Simulation summary

compound, symmetry, method, volume [Å³ per atom], expt.
trigonal Cd2MgSb2, P-3m1, r²SCAN, 26.8, -
orthorhombic K3B2As3, Cmcm, HSE06, 28.3, -
InIrS3, R-3, r2SCAN+rVV10, 19.1, -
HfTa7Ge8As7Se, P4mm, r²SCAN, 17.2, -
trigonal Bi2Pt, P31m, r2SCAN+D4, 26.2, Bi2Pt (Pa-3): volume 25.09 Å³/atom (diffraction)
orthorhombic ZrK2O3, Cmc21, r²SCAN, 17.9, ZrK2O3 (Pnma): volume 18.20 Å³/atom (diffraction)
ThSi2-type YSi2, -, PBEsol, 18.7, YSi2 (P6/mmm): volume 17.71 Å³/atom (diffraction)
orthorhombic TiYSbO6, Pna21, r²SCAN, 11.7, -
Fe3Pt, Fm-3m, r²SCAN, 13.0, Fe3Pt (Pm-3m): volume 12.97 Å³/atom (diffraction)
orthorhombic Li6BP3O8, Imm2, r2SCAN+rVV10, 10.8, -
orthorhombic CuSbTeS, Pnma, HSE06, 25.0, -
rhombohedral Bi2SrLi6Te, R3m, HSE06+D3, 20.4, -
cubic Ga4IrCo3, Im-3m, PBEsol, 12.2, -
monoclinic ordered LuI0.5Br2.5, C2, r²SCAN, 47.9, -
orthorhombic ordered In0.4Al0.6As, Imm2, r2SCANh, 24.8, -
rhombohedral Ag3Ti2CO2, R-3m, PBEsol, 12.8, -